Simulation summary

Compound, Symmetry, System, experiment, Theory, Remark, Magnetic moment [μB/atom]
D022-Mn3Ga, I4/mmm, -2% uniaxial strain along [001], "unstrained Mn3Ga (D022, I4/mmm): saturation moment per atom 0.26 μB", optB88-vdW, -, 0.43
iron monoaluminide, "Imma, No. 74", at 6 GPa, -, DFT (LDA), "doubtful: the cells may differ in a second way, such as a distortion that only some of them made, so their differences needn't come from the stated change", 0.89
β-cobalt pyroarsenate, "C2/m, No. 12", at 15 GPa, -, TM, -, 0.55
FeSbV, "P63/mmc, No. 194", +1.5% uniaxial strain along [1-100], -, WC, doubtful, 0.00
CoGaK2O4, "Pm, No. 6", -, -, DFT-r2SCAN, -, 0.00
LiMnNaScSe4, "P2/m, No. 10", -, -, DFT-r2SCAN, -, 0.50
Ga4Mn, "Im-3m, No. 229", "+2% biaxial strain in the (001) plane, other dimensions held", -, OFR2, -, 0.00
Hf6Mn3NiIr2, Immm, -, -, r2SCAN+rVV10, -, 0.12
Al2Fe3Ge, "P-3m1, No. 164", on the lattice of Fe3Al2Si, -, DFT-r2SCAN, -, 0.17
chromium diantimonide, "I4/mcm, No. 140", -, saturation moment per atom 0.4 μB (saturation moment), DFT-PBEsol, -, 0.63
MnS4SnTl2, "I-42m, No. 121", -, -, PBEsol+SOC, -, 0.00
Co8Pd, "I4/mmm, No. 139", +2% biaxial strain in the (001) plane, -, optB88-vdW, -, 1.50
O2PbV, "R-3m, No. 166", -1% uniaxial strain along [11-20], -, optB88-vdW, -, 0.45
CoPd7, "I4/mmm, No. 139", -, -, optB86b-vdW, -, 0.54
AuHfMnRh, "F-43m, No. 216", on the lattice of HfMnRuRh, -, SCAN, -, 1.16
D022 Pd3V, -, -1% biaxial strain in the (001) plane, -, AM05+SOC, -, 0.10
Ti3MnFe2, P4/mmm, at 4 GPa, -, WC, -, 0.07
Re2MoS4Se2, P-6m2, -, -, DFT (LDA), -, 0.00
Al2F6MoNa, "Fm-3m, No. 225", on the lattice of NaMoTl2F6, -, DFT-HSE06, -, 0.30
Sc3Zr2TiCo6, Cmmm, +2.4% biaxial strain in the (001) plane, -, TM, -, 0.30
As2Fe8PSb, "Imm2, No. 44", -, -, WC, -, 1.05
Cu2Ti, "Fd-3m, No. 227", -, -, SOGGA11, -, 0.62
Al2Fe3Ga, "P4/mmm, No. 123", -, -, DFT (LDA), -, 0.36
MnSn, P213, -, -, MS1, -, 1.78
Fe2Ni3, "I4/mmm, No. 139", -, "Fe0.4Ni0.6 (alloy, Fm-3m): saturation moment per atom 1.5 μB (magnetisation)", AM05, -, 1.42
Fe3Ge, Fm-3m, +1% biaxial strain in the (110) plane, unstrained Fe3Ge (Fm-3m): saturation moment per atom 1.323 μB (saturation magnetisation), DFT (LDA), -, 1.29
Co4CuAgAl2, Cmmm, -, -, HISS, -, 0.91
HfSe10V4, "P-3m1, No. 164", -, -, DFT-PBEsol, -, 0.28
CoGe2I6, "C2/m, No. 12", -, -, DFT (LDA), -, 0.33
ordered CrTe1.5Se0.5, "P21, No. 4", -, -, DFT-r2SCAN, -, 1.02
Hg2MnS2Se2Zn, "P1, No. 1", -1.5% biaxial strain in the (001) plane, -, DFT-HSE06, -, 0.00
Cl6MgV2, "C2/m, No. 12", -, -, DFT-r2SCAN, not the ground state, 0.67